Computed values

When CaLaGa4 (F-43m) is calculated with MACE-MPA-0 (machine-learned potential), the longitudinal speed of sound in a polycrystal is 3.811 km/s, the transverse speed of sound in a polycrystal is 2.124 km/s and the elastic Debye temperature is 254.1 K.
When ordered In0.5Ga0.5N (P-3m1) is calculated with HSE06, the calculated smallest direct gap is 1.674 eV and the median energy of the optical transitions is 6.849 eV. In experiments on In0.5Ga0.5N (alloy, wurtzite, P63mc), the band gap is 1.75 eV (film, 295 K, optical absorption).
When C13H17F2N5O2Pt (P-1) is calculated with rVV10, the lowest optical phonon at the zone centre (negative if imaginary) is 34.70 cm⁻¹.
When Zr3Sn2S3Se7 (P3m1) is calculated with TASK, the calculated band gap is 1.32 eV.
When thortveitite-type manganese pyrovanadate (-2.4% biaxial strain in the (001) plane, other dimensions held) is calculated with HSE06 (remark: without LO-TO splitting), the highest zone-center phonon is 944 cm⁻¹.
When Ru6PtNi2 (P-3m1) (at 1.5 GPa) is calculated with r2SCAN+SOC, the volume is 13.2 Å³ per atom.
When W2SSe2Te (P3m1) (-0.8% biaxial strain in the (0001) plane) is calculated with GLLB-SC, the calculated smallest direct gap is 1.348 eV.
We ran PET-MAD-S 1.6+D3(BJ) (machine-learned potential) on Cu2CdSiSe4 (I-42m) and found that its elastic constant C44 is 33.84 GPa, its Poisson's ratio (Hill average) is 0.342, its longitudinal speed of sound in a polycrystal is 4.220 km/s, its transverse speed of sound in a polycrystal is 2.068 km/s and its elastic Debye temperature is 246.8 K.
When ZrWCSi (R3m) is calculated with MACE-MPA-0 (machine-learned potential), the elastic constant C44 is 60.15 GPa, the Poisson's ratio (Hill average) is 0.303, the longitudinal speed of sound in a polycrystal is 4.728 km/s, the transverse speed of sound in a polycrystal is 2.514 km/s and the elastic Debye temperature is 345.1 K.
When GeTiSe3 (R-3) (at 3 GPa) is calculated with rev-vdW-DF2, the magnetic moment is 0.00 μB per atom.
When ZrWS3Se (Pm) is calculated with HSE06, the density of states within about 0.2 eV of the Fermi level is 0.270 states/eV per atom.
We ran HISS on Al3Mo2Cu (P4/mmm) and found that its volume is 14.8 Å³ per atom.
We ran LDA on Ge2Bi2S5 (P-3m1) (remark: doubtful: the gap is so narrow that the bands may be inverted) and found that its hole mass (harmonic mean over directions) is 0.210 m_e.
When Rb2KCu3Sb2 (R-3m) is calculated with r2SCAN, the formation energy is -0.27 eV per atom.
When Sr2W3O8 (C2/m) (-3.6% biaxial strain in the (010) plane) is calculated with r2SCAN, the calculated band gap is 0.00 eV.
When pyrite-type SiN2 (-2.4% uniaxial strain along [001]) is calculated with LDA (remark: doubtful), the electron effective mass is 0.54 electron masses.
We ran HSE06+D3 on C15H10O2 (P-1) and found that its calculated smallest direct gap is 2.571 eV.
We ran TASK on Xe (Im-3m) (remark: doubtful) and found that its hole mass (harmonic mean over directions) is 2.592 m_e.
We ran HSE06 on Ti4N3 (Cmmm) and found that its density of states within about 0.2 eV of the Fermi level is 0.355 states/eV per atom.
When CrPt9Ag2 (P4/mmm) (spins ferromagnetic) is calculated with HSE06 (remark: doubtful: it includes the strain energy of another functional's geometry), the formation energy is -0.12 eV per atom.
We ran MACE-MPA-0 (machine-learned potential) on VMo5ZrN7 (R3m) and found that its volume is 10.7 Å³ per atom.
When MoPd4Ag (Pmmm) (+2.4% biaxial strain in the (010) plane) is calculated with SCAN, the density of states within about 0.2 eV of the Fermi level is 0.549 states/eV per atom.
When AgGaP2Se6 (P-31c) (+1% biaxial strain in the (0001) plane, other dimensions held) is calculated with SG4, the calculated band gap is 0.53 eV. As measured, unstrained AgGaP2Se6 (α, orthorhombic, Pbca) has a band gap of 2.6 eV.
We ran GFN1-xTB (tight binding) on TiNbV2N4 (P4/mmm) (+1% biaxial strain in the (110) plane) and found that its volume is 8.1 Å³ per atom.
We ran HSE06 on CsRbPdSe2 (C2/m) (C2/m order with 43% unlike pairs) and found that its calculated band gap is 1.87 eV.
We ran SevenNet-l3i5 (machine-learned potential) on Hf2TiCrN4 (Imma) and found that its volume is 10.6 Å³ per atom.
We ran r2SCAN on CdBe3S3Se (Amm2) and found that its calculated band gap is 2.03 eV.
We ran r2SCAN on Ba4ZrTaRu2O12 (R-3m) (-1% biaxial strain in the (0001) plane) and found that its strain normal to the (0001) plane is 0.721 %.
When HgZnSSe (Cm) is calculated with HSE06, the calculated smallest direct gap is 1.151 eV.
We ran PBEsol on Au2Si (Fm-3m) and found that its density of states within about 0.2 eV of the Fermi level is 0.362 states/eV per atom, its mean Fermi velocity is 11.63 10⁵ m/s, its shear modulus (Hill average) is 31.60 GPa, its Young's modulus (Hill average) is 88.09 GPa, its elastic constant C11 is 180.1 GPa and its elastic constant C12 is 117.7 GPa.
We ran rev-vdW-DF2 on Ca2PdAu3In2 (P3m1) (+1% biaxial strain in the (0001) plane) and found that its density of states within about 0.2 eV of the Fermi level is 0.477 states/eV per atom.
We ran HSE06 on Ga3AlPAs3 (P3m1) (+1% biaxial strain in the (10-10) plane) and found that its calculated band gap is 1.67 eV.